We ran HSE06 hybrid DFT on ordered CdS0.5Se0.5 [P-6m2] and found that its computed band gap is 1.18 eV.

We ran DFT-LDA on NbO5Ta [Pm] (ε_[001] = -2%, uniaxial) and found that its volume is 13.2 Å³ per atom.

When unstrained SnSe (Fm-3m) is measured, the volume is 27.27 Å³/atom (diffraction). We ran SevenNet-l3i5 (machine-learned potential) on rock-salt tin(II) selenide (ε_biax = +0.8% in the (001) plane) and found that its volume is 28.2 Å³ per atom.

When Hf2ZrSiO8 [I-4m2] is calculated with GGA-PBE, the electron effective mass is 0.60 electron masses.